At the r²SCAN level, tetragonal Cd2 Mg1 Pd1 (I4/mmm) shows a volume per atom of 18.0 Å^3/atom.
According to r²SCAN, orthorhombic Bi1 O3 Sc1 (Pnma) has a volume per atom of 13.7 Å^3/atom. Experiment gives Bi1 O3 Sc1 (Pnma) a volume of 13.74 Å³/atom (300 K, diffraction).
According to r²SCAN, fergusonite SmNbO4 has a volume per atom of 12.9 Å^3/atom.
According to r2SCAN+rVV10, PdAuBi3 (Pm) has a volume per atom of 25.4 Å^3/atom.
At the PBEsol level, monoclinic Ag (C2/m) shows a volume per atom of 18.1 Å^3/atom. Measurements on Ag (Fm-3m) find a volume of 17.05 Å³/atom (293 K, diffraction).
According to HSE06, orthorhombic Ir1 O4 Ta1 (Fdd2) has a volume per atom of 11.3 Å^3/atom.
According to r²SCAN, CaCoRuSi2 (P4/nmm) has a volume per atom of 15.7 Å^3/atom.
At the r²SCAN level, cubic O6 Si1 Sr2 Zr1 (Fm-3m) shows a volume per atom of 11.7 Å^3/atom.
At the r²SCAN level, tetragonal Be2 Ca1 N2 (I4/mcm) (non-spin-polarized) shows a volume per atom of 10.7 Å^3/atom.
According to r²SCAN, tetragonal Nb1 Pd2 Pt1 (I-4m2) has a volume per atom of 15.4 Å^3/atom.
According to PBEsol, orthorhombic Rh1 W1 (Pmma) has a volume per atom of 14.4 Å^3/atom.
At the r²SCAN level, rhombohedral I1 O6 Rb1 Sr2 (R-3) shows a volume per atom of 16.5 Å^3/atom.
According to r²SCAN, CsBaMnCrN4 (Pbcm) has a volume per atom of 17.6 Å^3/atom.
According to HSE06, Cd4Ta3SbO14 (R-3m) has a volume per atom of 12.7 Å^3/atom.
At the r²SCAN level, orthorhombic Co1 Sc3 (Pnma) shows a volume per atom of 20.2 Å^3/atom.
At the HSE06 level, monoclinic B2 Be2 O5 (C2) shows a volume per atom of 6.8 Å^3/atom.